Simulation summary

Compound, Symmetry, experiment, Functional, Remark, Highest-frequency Γ mode without LO–TO splitting [cm⁻¹]
ilmenite CdTiO3, "R-3, #148", "highest zone-centre phonon = 694 cm⁻¹ (powder, Raman spectroscopy)", PET-OMAD-S (machine-learned potential), without LO-TO splitting, 668